DFT results

[PBE+D3(BJ)] YLiPCl [#160], +2.25% biaxial strain in (0001), no Poisson relaxation: elastic strain energy = 6.941 meV per atom, mean in-plane normal stress in the tension-positive convention = 2.516 GPa
[r2SCAN] ReK2Cl3Br3 [#160]: calculated band-gap energy = 1.7 eV
[revPBE] ordered W0.5Mo0.5 [#166], pressurized to 6 GPa: mean density of states in a window of roughly ±0.2 eV centred on EF = 0.747 states/eV per atom, average electron speed at the Fermi level = 6.879 10⁵ m/s
[PBE+D3(BJ)] demicheleite-(Br) (bismuth sulfobromide), uniaxial strain ε = +2.25% along [010]: volume = 27 Å3/atom; vs experimental value: unstrained BiSBr (Pnma): volume = 26.00 Å³/atom (diffraction)
[SevenNet-l3i5 (machine-learned potential)] Zn4CdCaO6 [#8]: ΔHf = -1.6 eV atom⁻¹
[PBEsol] In5GaP6 [P-4m2], +2% uniaxial strain along [001]: lattice constant a = 4.072 angstrom, c-axis lattice parameter = 17.77 angstrom, crystal density = 4.677 g/cm3, average nearest-neighbor distance = 2.507 angstrom, min. Ga–1NN distance = 2.411 angstrom, distance from Ga to its farthest first-shell neighbor = 2.411 angstrom
[r2SCAN] molybdenum [#229]: volume = 16 Å3/atom; vs experimental value: volume = 15.59 Å³/atom (diffraction)
[r2SCAN] CuRuNb2 [#123]: mean density of states in a window of roughly ±0.2 eV centred on EF = 0.743 states/eV per atom, average electron speed at the Fermi level = 3.222 10⁵ m/s